Computed values

| Crystal | Symmetry | Case | Theory | Remark | Result | observed |
|---|---|---|---|---|---|---|
| SnZnMg | F-43m | - | TPSS | - | formation energy -0.09 eV/atom | - |
| TaW2Cu | F-43m | - | PET-OMAD-S (machine-learned potential) | - | lowest optical phonon at the zone centre (negative if imaginary) 111.4 cm⁻¹ | - |
| 2H-SiC | P6_3mc | -1.2% [0001] uniaxial strain | r²SCAN | - | theoretical smallest direct gap 4.406 eV | unstrained SiC (cubic, F-43m): smallest direct gap = 6.0 eV (300 K) |
| Al2PSb | P-4m2 | at 4 GPa | PBE+D3 | - | volume 23.5 Å³/atom | - |
| Mn2B | I4/mcm | in the Ni2B lattice | GGA-PBEsol | - | density of states within about 0.2 eV of the Fermi level 0.942 states/eV per atom | - |
| body-centered cubic Ta | - | +1% (001) biaxial strain | spline MEAM (force field) | - | energy relative to the unstrained cell 2.946 meV/atom; mean in-plane stress, positive in tension 2.512 GPa | - |
| MgScGe | P6_3mc | in the ScAuGe lattice | DFT-LDA | - | density of states within about 0.2 eV of the Fermi level 0.613 states/eV per atom | - |
| ordered Cs0.25K0.75I | Pm-3m | - | GGA-PBEsol | - | longitudinal speed of sound in a polycrystal 2.362 km/s; transverse speed of sound in a polycrystal 1.273 km/s; elastic Debye temperature 117.0 K | - |
| CdY | Pm-3m | - | r²SCAN | - | density of states within about 0.2 eV of the Fermi level 0.862 states/eV per atom; mean Fermi velocity 4.234 10⁵ m/s | - |
| GaInNSb | R3m | - | PBE+D3(BJ) | doubtful | mean Fermi velocity 4.519 10⁵ m/s | - |
| Heusler Zn2AgAu | - | - | vdW-DF-cx | - | volume 15.3 Å³/atom | volume = 15.60 Å³/atom (diffraction) |
| ordered Hg0.5Cd0.5Se | R3m | - | GGA-PBEsol | - | volume 28.6 Å³/atom | - |